DFT results

With r2SCAN+rVV10, we obtain for HoMoO4Cl [C2/m] an energy of formation of -2.79 eV/atom.
Calculations on Ag2TeO3 [P21/c] with r2SCAN meta-GGA yield an energy of formation of -0.64 eV/atom.
Calculations on Pd5Pb2 [P4/mmm] with r2SCAN meta-GGA yield an energy of formation of -0.26 eV/atom.
With r2SCAN meta-GGA, we obtain for Th2C2S [C2/c] an energy of formation of -1.18 eV/atom.
Calculations on Ti3Zn2O [P4132] with r2SCAN meta-GGA yield an energy of formation of -1.15 eV/atom.
Calculations on Rb2Fe2TiMo6O24 [P-1] with r2SCAN+U yield an energy of formation of -2.08 eV/atom.
With r2SCAN meta-GGA, we obtain for TbPdAs [Pnma] an energy of formation of -1.33 eV/atom.
With r2SCAN+rVV10, we obtain for CaMgBi2 [P4/nmm] an energy of formation of -0.64 eV/atom.
With r2SCAN meta-GGA, we obtain for HoCoC [P42/mmc] an energy of formation of -0.41 eV/atom.
With HSE06 hybrid DFT, we obtain for chalcopyrite MgGeAs2 an energy of formation of -0.34 eV/atom.
With r2SCAN+rVV10, we obtain for ScBr3 [P63/mmc] an energy of formation of -1.82 eV/atom. In the lab, ScBr3 (R-3) shows a formation enthalpy of -179.4 kcal/mol (298 K).
With r2SCANh, we obtain for Sn7WO16 [R-3] an energy of formation of -1.75 eV/atom.
With r2SCAN meta-GGA, we obtain for YGe2 [Cmcm] an energy of formation of -0.66 eV/atom.
Calculations on SrMn2As2 [I4/mmm] with r2SCAN meta-GGA yield an energy of formation of -0.93 eV/atom.
Calculations on MgPd5Sb [P4/mmm] with r2SCAN meta-GGA yield an energy of formation of -0.51 eV/atom.
Calculations on La2PtCu3 [Fmmm] with r2SCAN meta-GGA yield an energy of formation of -0.51 eV/atom.
Calculations on Al15ZrW8O48 [P1] with HSE06 hybrid DFT yield an energy of formation of -2.62 eV/atom.
Calculations on Bi7Ga16AsS32 [I4] with r2SCANh yield an energy of formation of -0.71 eV/atom.
Calculations on BaAc5Te8 [I-4] with r2SCAN+rVV10 yield an energy of formation of -1.94 eV/atom.
Calculations on Ba2ThO4 [Pbam] with HSE06 hybrid DFT yield an energy of formation of -3.22 eV/atom.
Calculations on Fe3Ga2 [R-3m] with r2SCAN meta-GGA yield an energy of formation of -0.06 eV/atom.
With HSE06+D3, we obtain for AlSe [R-3m] an energy of formation of -0.78 eV/atom.
With optB86b-vdW, we obtain for Cu6ZnGe [P-6m2] an energy of formation of -0.04 eV/atom.
Calculations on NbWNi6 [Pmm2] with r2SCAN meta-GGA yield an energy of formation of -0.18 eV/atom.
Calculations on MnIr2 [I4/mmm] with r2SCAN meta-GGA yield an energy of formation of -0.28 eV/atom.
Calculations on Bi3AsTe6 [P21/m] with HSE06+D3 yield an energy of formation of -0.12 eV/atom.
Calculations on Y5Ge3 [P63/mcm] with r2SCAN meta-GGA yield an energy of formation of -0.93 eV/atom. As measured, Y5Ge3 (P63/mcm) has a formation enthalpy of -719 kJ/mol, or -0.931 eV per atom (give or take 0.052, at 298 K).
With r2SCAN meta-GGA, we obtain for Li24FeNb7O28 [P1] an energy of formation of -2.40 eV/atom.
With r2SCAN+D4, we obtain for Hg2TeBr3 [P21/c] an energy of formation of -0.48 eV/atom.
Calculations on pirquitasite (Ag2ZnSnS4) [I-4] with r2SCAN+rVV10 yield an energy of formation of -0.48 eV/atom.
Calculations on Sc2Mo2C3 [C2/m] with r2SCAN meta-GGA yield an energy of formation of -0.53 eV/atom.
With r2SCAN+rVV10, we obtain for In2S3 [I41md] an energy of formation of -0.66 eV/atom. Experimentally, In2S3 (I41/amd) has a formation enthalpy of -82.8 kcal/mol (Knudsen mass spectrometry).